NiAs-type rhodium monotelluride | PBEsol | mean atomic volume: 19.5 Å^3/atom; vs measured: volume 19.51 Å³/atom (diffraction)
W7Mo (P-4m2), +1.5% uniaxial strain along [110] | r2SCAN | mean atomic volume: 16.2 Å^3/atom
Zn3SSe2 (P-3m1, trigonal), external pressure of 3 GPa | MACE-MPA-0 (machine-learned potential) | mean atomic volume: 17.7 Å^3/atom
In5S5Cl (P2_1/m, monoclinic), ε_biax = +2.25% in the (001) plane | PET-MAD-S 1.6 (machine-learned potential) | mean atomic volume: 24.7 Å^3/atom; vs measured: unstrained In5S5Cl (P21/m): volume 23.65 Å³/atom (diffraction)
PtIrGeSi (Pmn21), -2% uniaxial strain along [010] | PBE | mean atomic volume: 15.5 Å^3/atom
Zn2InAlO5 (P63/mmc), -1% biaxial strain in the (0001) plane | LDA | mean atomic volume: 10.9 Å^3/atom
Na3AsP2H18 (P-3m1, trigonal), ε_biax = -0.75% in the (10-10) plane | PBE | mean atomic volume: 9.2 Å^3/atom
Ruddlesden-Popper Sr2ZrO4 (I4/mmm, tetragonal), -1.6% axial strain in the [001] direction | PET-OMAD-S (machine-learned potential) | mean atomic volume: 15.1 Å^3/atom
CuPt-ordered GaAs0.5Sb0.5 | PBE | mean atomic volume: 27.4 Å^3/atom
InGaAl6N8 (Pm), +2.4% uniaxial strain along [010] | PET-MAD-S 1.6 (machine-learned potential) | mean atomic volume: 11.3 Å^3/atom
AuInO2 (R-3m, rhombohedral) | r2SCAN | mean atomic volume: 14.8 Å^3/atom
ScInAlN3 (P3m1, trigonal), ε_biax = -1.5% in the (10-10) plane | MACE-MPA-0 (machine-learned potential) | mean atomic volume: 10.8 Å^3/atom
C54 titanium disilicide | LDA | mean atomic volume: 13.6 Å^3/atom; vs measured: volume 14.14 Å³/atom (diffraction)
Cs2CoS2 (Ibam) | PET-OMat-S (machine-learned potential) | mean atomic volume: 32.2 Å^3/atom
SrTiO3 (strontium titanium trioxide) (Amm2, orthorhombic) | LDA | mean atomic volume: 11.5 Å^3/atom; vs measured: SrTiO3 (Pm-3m): volume 11.91 Å³/atom (diffraction)
BN (boron nitride) (P-6m2, hexagonal), external pressure of 8 GPa | LDA | mean atomic volume: 7.6 Å^3/atom; vs measured: BN (F-43m) at ambient pressure: volume 5.91 Å³/atom (diffraction)
Ta5HfC3Si3 (Cm, monoclinic), ε_biax = -3% in the (001) plane | PBEsol | mean atomic volume: 13.5 Å^3/atom
Li2VTaO6 (R3) | PBE | mean atomic volume: 10.8 Å^3/atom
HgZnSe2 (P3m1), P3m1 order with 25% unlike pairs | Stillinger-Weber (force field) | mean atomic volume: 25.3 Å^3/atom
BaFe2SnO6 (P4/mmm, tetragonal) | PBEsol | mean atomic volume: 11.2 Å^3/atom
AuCrO2 (C2/m, monoclinic) | r2SCAN | mean atomic volume: 12.0 Å^3/atom
In2GaAsSb2 (Pmn21), +2.4% uniaxial strain along [100] | PET-OMat-S (machine-learned potential) | mean atomic volume: 32.2 Å^3/atom
Zr2MoN3 (P-3m1, trigonal) | PET-MAD-S 1.6 (machine-learned potential) | mean atomic volume: 11.5 Å^3/atom
L10 iron platinum | MACE-MPA-0 (machine-learned potential) | mean atomic volume: 14.1 Å^3/atom; vs measured: volume 13.80 Å³/atom (diffraction)
wurtzite ZnTe (P63mc), +1.6% biaxial strain in the (0001) plane | bond-order (force field) | mean atomic volume: 27.9 Å^3/atom; vs measured: unstrained ZnTe (P63mc): volume 27.59 Å³/atom (diffraction)
PbGe (F-43m, cubic) | r2SCAN | mean atomic volume: 31.9 Å^3/atom
CaCoBO4 (Ccc2, orthorhombic) | PBE+U | mean atomic volume: 13.8 Å^3/atom
SrCuSnO4 (I4mm, tetragonal) | PBE+D3(BJ) | mean atomic volume: 13.1 Å^3/atom
KO4Br (I4_1/a, tetragonal) | PBEsol | mean atomic volume: 16.6 Å^3/atom; vs measured: KO4Br (Pnma): volume 16.50 Å³/atom (diffraction)
LiFePO4 (lithium iron(II) phosphate) (Pnma, orthorhombic) | PET-OMat-S (machine-learned potential) (remark: not the ground state) | mean atomic volume: 10.8 Å^3/atom; vs measured: volume 10.41 Å³/atom (diffraction)
Mg3Hf2O7 (Cmc2_1, orthorhombic), ε_biax = +3% in the (001) plane | r2SCAN | mean atomic volume: 11.6 Å^3/atom
beta-Ag8SnSe6, ε_biax = -1.5% in the (001) plane | r2SCAN | mean atomic volume: 23.0 Å^3/atom; vs measured: unstrained Ag8SnSe6 (Pmn21): volume 22.80 Å³/atom (diffraction)